Calculations on monoclinic TiGa2F8 in C2/m, no. 12 with r²SCAN+rVV10 yield a theoretical widest gap near the Fermi level of 2.223 eV and a theoretical gap between filled and empty levels of 2.223 eV.
When ZnV2O6 (C2/m) is measured, the band gap is 2.09 eV (powder, diffuse reflectance). With HSE06 hybrid DFT, we obtain for orthorhombic ZnV2O6 in Amm2, no. 38 a theoretical widest gap near the Fermi level of 3.305 eV and a theoretical gap between filled and empty levels of 3.305 eV.
Calculations on V_I× (site 2 of 3) in orthorhombic KNa4I5 in Immm, no. 71 (calculated in a cell of 30 atoms) with DD-RSH-CAM yield a theoretical widest gap near the Fermi level of 3.732 eV, a theoretical gap between filled and empty levels of 1.465 eV, a net spin moment of the cell of 1 μB and a largest spin moment on one atom of 0.031 μB.
With LAK, we obtain for Cd_Li in cubic Li2S (1/32 substitution) a theoretical widest gap near the Fermi level of 3.202 eV and a theoretical gap between filled and empty levels of 0.825 eV.
With sX-LDA, we obtain for N_O (site 12 of 13) in monoclinic Ta3V3O13 in Cm, no. 8 (1/26 substitution) (remark: doubtful: the cells may differ in a second way, such as a distortion that only some of them made, so their differences needn't come from the stated change) a theoretical widest gap near the Fermi level of 2.836 eV and a theoretical gap between filled and empty levels of 2.836 eV.
Experimentally, undoped SrAl2O4 (P21) has an optical gap of 6.5 eV (onset of fundamental absorption in VUV spectra). Calculations on N_O (site 1 of 3) in orthorhombic SrAl2O4 in Ama2, no. 40 (12.5% N-doped) with B1WC yield a theoretical widest gap near the Fermi level of 2.238 eV, a theoretical gap between filled and empty levels of 2.238 eV, a net spin moment of the cell of 1 μB and a largest spin moment on one atom of 0.536 μB.
With DFT-LDA, we obtain for Cd_Zn (site 2 of 2) in orthorhombic HgZn3Se4 in Pmn21, no. 31 (8.33% Cd-doped) a theoretical widest gap near the Fermi level of 0.512 eV and a theoretical gap between filled and empty levels of 0.512 eV.
With HSE06 hybrid DFT, we obtain for S_O (site 3 of 8) in monoclinic Mg7ZnO8 in Cm, no. 8 (1/32 substitution) a theoretical widest gap near the Fermi level of 4.168 eV and a theoretical gap between filled and empty levels of 4.168 eV.
As measured, undoped ScN (Fm-3m) has a band gap of 0.9 eV. Calculations on La_Sc in rock-salt ScN (1/16 substitution) with TASK yield a theoretical widest gap near the Fermi level of 0.771 eV and a theoretical gap between filled and empty levels of 0.771 eV.
With r2SCAN meta-GGA, we obtain for V_Cd× (site 3 of 6) in triclinic Cd6ZnSe3Te4 in P1, no. 1 (calculated in a cell of 28 atoms) a theoretical widest gap near the Fermi level of 1.270 eV and a theoretical gap between filled and empty levels of 0.000 eV.
Calculations on Na_Si× in trigonal NaLiSiH6 in P312, no. 149 (calculated in a cell of 72 atoms) with HSE06 hybrid DFT yield a theoretical widest gap near the Fermi level of 2.373 eV and a theoretical gap between filled and empty levels of 0.000 eV.
With HSE06 hybrid DFT, we obtain for a neutral Te-on-Se antisite in Cd6SSe2Te3 in Pmm2 (24-atom cell) a theoretical widest gap near the Fermi level of 1.329 eV and a theoretical gap between filled and empty levels of 1.329 eV.
Experiment gives Al0.2Ga0.8As (alloy, F-43m) a band gap of 1.7 eV (film, host layers of quantum well solar cell). Calculations on Ga_Al× in tetragonal Ga4AlAs5 in I-4m2, no. 119 (calculated in a cell of 50 atoms) with HSE06 hybrid DFT yield a theoretical widest gap near the Fermi level of 1.550 eV and a theoretical gap between filled and empty levels of 1.550 eV.
With HSE06 hybrid DFT, we obtain for V_O× (next to 2 Ga and 2 Mg) in monoclinic Mg2Ga3AlO8 in C2/m, no. 12 (calculated in a cell of 28 atoms) a theoretical widest gap near the Fermi level of 2.685 eV and a theoretical gap between filled and empty levels of 2.685 eV.
With r²SCAN0, we obtain for rhombohedral RbTbS2 in R-3m, no. 166 (remark: doubtful: the k-points may have missed a band edge, or a crossing of bands) a theoretical widest gap near the Fermi level of 4.832 eV and a theoretical gap between filled and empty levels of 4.832 eV.
Calculations on Bi_Zn in orthorhombic Ag2ZnI4 in Pmn21, no. 31 (1/4 substitution) with r²SCANh yield a theoretical widest gap near the Fermi level of 1.571 eV, a theoretical gap between filled and empty levels of 1.571 eV, a net spin moment of the cell of 1 μB and a largest spin moment on one atom of 0.399 μB.
With DFT (PBEsol), we obtain for Nb substituting for Lu in M'-LuTaO4 in P2/c (1 in 4) (remark: doubtful: it relaxed to a cell whose proportions differ from the given one's by over 8%) a theoretical widest gap near the Fermi level of 3.098 eV and a theoretical gap between filled and empty levels of 0.031 eV.
Calculations on N substituting for O (2-fold site) in H8CdCuO4Cl4 in P-1 (1 in 8) with HLE16 yield a theoretical widest gap near the Fermi level of 3.945 eV and a theoretical gap between filled and empty levels of 0.487 eV.
Calculations on Tc_Mn in a sheet of Mn2CoO6 (1/8 substitution) with r2SCAN meta-GGA (remark: doubtful) yield a theoretical widest gap near the Fermi level of 0.690 eV and a theoretical gap between filled and empty levels of 0.344 eV.
Calculations on In2Ga3AlSb6 in P-4m2 with r2SCAN meta-GGA yield a theoretical widest gap near the Fermi level of 0.298 eV and a theoretical gap between filled and empty levels of 0.298 eV.
Calculations on ZrRuIrAl in F-43m with revM11 yield a theoretical widest gap near the Fermi level of 4.858 eV and a theoretical gap between filled and empty levels of 4.858 eV.
Experimentally, undoped Mg2SiO4 (forsterite, Pnma) has a band gap of 8.7 eV (300 K, normal-incidence specular reflectance). With HSE06 hybrid DFT, we obtain for Ga_Si in orthorhombic Mg2SiO4 in Cmc21, no. 36 (1/6 substitution) a theoretical widest gap near the Fermi level of 5.891 eV, a theoretical gap between filled and empty levels of 0.054 eV, a net spin moment of the cell of 1 μB and a largest spin moment on one atom of 0.197 μB.
With DFT-LDA, we obtain for a neutral Se vacancy (site 2 of 6) in Cd4SSe3 in Pm (32-atom cell) a theoretical widest gap near the Fermi level of 0.940 eV and a theoretical gap between filled and empty levels of 0.940 eV.
In experiments on undoped ZrSiO4 (I41/amd), the band gap is 7.1 eV (estimate from synchrotron-excited luminescence spectra). Calculations on Br_O in scheelite-type ZrSiO4 (1/16 substitution) with DFT (PBEsol) yield a theoretical widest gap near the Fermi level of 3.273 eV and a theoretical gap between filled and empty levels of 0.000 eV.